* SnPb3O4 (I4mm), (001) plane strained biaxially by +2.4%: rev-vdW-DF2 lattice strain perpendicular to the (001) planes -3.506 %
* ordered Ge0.75Si0.25O2 (C2/m), -1.6% uniaxial deformation along [001]: rev-vdW-DF2 cell volume per atom 9.1 A^3/atom
* Sr3ZrHfTiO9 (Amm2), external pressure of 12 GPa: GGA-PBE calculated Eg^dir 3.063 eV
* NaSnClBr2 (P4/mmm): GGA-PBEsol cell volume per atom 35.9 A^3/atom
* TiVO4 (Pmc2_1): GGA-PBEsol electronic DOS in a window of about ±0.4 eV centered on the Fermi energy 0.250 states/eV per atom, near-EF spin polarization 64.35 %, maximum spin magnetic moment on a single atom 0.701 Bohr magnetons
* ordered Mo0.5W0.5SSe (P-6m2), (0001)-plane biaxial strain: +1.5%, cell clamped out of plane: PBE0@PBE calculated band gap 1.76 eV; vs lab value: Mo0.5W0.5SSe (alloy, P63/mmc): optical gap 1.74 eV (nanostructure, UV-Vis absorbance)
* Cu3Al3VO8 (R-3m): PBE+U E_f -2.16 eV per atom
* Sr7CaTi8O24 (Pm-3m): GGA-PBE E_f -3.15 eV per atom
* rutile IrO2, (001) plane strained biaxially by -3%: PET-OMAD-S (machine-learned potential) cell volume per atom 10.1 A^3/atom; vs lab value: unstrained IrO2 (P42/mnm): volume 10.68 Å³/atom (diffraction)
* ZrTi6N7 (R-3m), external pressure of 5 GPa: GGA-PBE volume change -1.776 %
* β-LiAl: r²SCAN compression modulus 49 GPa
* MgZrO3 (Cm), (001) plane strained biaxially by -3.6%: HSE06@PBE calculated band gap 4.67 eV
* Ni2BiVO6 (Cmcm): PBE+U maximum spin magnetic moment on a single atom 1.780 Bohr magnetons
* ordered GaP0.5As0.5 (P3m1): WC polycrystalline shear modulus in the Voigt-Reuss-Hill approximation 46.52 GPa, VRH-averaged elastic modulus E 115.9 GPa, elastic stiffness coefficient c11 142.4 GPa, elastic stiffness coefficient c12 47.64 GPa, elastic stiffness coefficient c13 33.27 GPa
* TaWRu3Co3 (P4mm): revTPSS electronic DOS in a window of about ±0.2 eV centered on the Fermi energy 0.818 states/eV per atom
* SnPtSe4, two-dimensional (2D) nanosheet, -2% in-plane biaxial strain: GGA-PBEsol energy relative to the unstrained structure 9.101 meV/atom, mean in-plane 2D stress (positive = tensile) -1.861 N/m